First-principles data

* Co2KRbBr8 (space group P1): r2SCAN+U+rVV10 heat of formation -0.90 eV per atom
* SmMgGa (space group P-62m): DFT (r2SCAN) 450 nm reflectance 54 %, 550 nm reflectance 62 %, 633 nm reflectance 60 %, 650 nm reflectance 60 %
* La9Ru4In5 (space group I4/mmm): DFT (r2SCAN) La 5d PDOS at EF (states/eV/La atom) 0.68, La 4f PDOS at EF (states/eV/La atom) 0.078, Ru 4d PDOS at EF (states/eV/Ru atom) 0.56, In 5s PDOS at EF (states/eV/In atom) 0.018, In 5p PDOS at EF (states/eV/In atom) 0.47
* CsCO2N4 (space group P-1): DFT (r2SCAN) electron effective mass along a direction 3° from [001] 26 m0
* IrMo4Ta5 (space group P4/mmm): DFT (r2SCAN) C_abs/V of a small sphere in water (400–700 nm) 12 μm²/μm³, C_abs/V of a small sphere in water (700–1350 nm) 3.9 μm²/μm³
* AuNb2Ti (space group P4mm): DFT (r2SCAN) D(EF) with spin-orbit interaction 0.92 per eV per atom
* In2NbCl6 (space group P21/c): r2SCAN+rVV10 total magnetic moment per atom 0.00 μB/atom
* CuNaCl2 (space group Pnma): hybrid DFT (HSE06) calculated minimum direct band gap 4.28 eV, calculated band-gap energy (incl. SOC) 4.26 eV
* BaGa4O7 (space group Pmn21): DFT (r2SCAN) energy separation between the two highest valence bands 0.00 eV
* Sr2CdBiAs (space group Cmc21): hybrid DFT (HSE06) calculated minimum direct band gap 0.76 eV, calculated band-gap energy (incl. SOC) 0.41 eV, calculated smallest same-k valence-to-conduction gap with SOC 0.41 eV
* C10H10N2O7S2Zn2 (space group C2/c): r2SCAN+rVV10 nitrogen electric field gradient (Vzz) -6.15 ×10²¹ V/m², EFG asymmetry parameter η at the N site 0.15, magnitude of the N quadrupole coupling constant 3.04 MHz, highest pure quadrupole resonance frequency of nitrogen 2.40 MHz, zinc electric field gradient (Vzz) 2.84 ×10²¹ V/m², EFG asymmetry parameter η at the Zn site 0.52
* YPtSb (space group F-43m): DFT (r2SCAN) average volume per atom 23.8 Å3/atom [measured: volume 23.05 Å³/atom (diffraction)]